Task: estimate the PBEsol result for SnSeN2S (space group I-4m2) (+2% uniaxial strain along [110], other dimensions held).
Answer: theoretical bandgap energy 0.00 eV

Task: estimate the PBEsol result for ordered Mg0.25Zn0.75O (space group P3m1, No. 156) (+1.2% (0001) biaxial strain).
Answer: theoretical bandgap energy 1.06 eV
In the lab, Mg0.25Zn0.75O (alloy, wurtzite, P63mc) shows a band gap of 3.8 eV (film, 300 K, optical absorption).

Q: What does PBE give for CaTi2O5 (space group Pmmn, No. 59) (under an applied pressure of 10 GPa)?
A: The average electron effective mass is 0.98 mₑ.

Q: What does LDA give for klockmannite CuSe (+2.4% (0001) biaxial strain)?
A: The mean atomic volume is 19.6 Å^3/atom.
Experiment gives unstrained CuSe (P63/mmc) a volume of 19.31 Å³/atom (diffraction).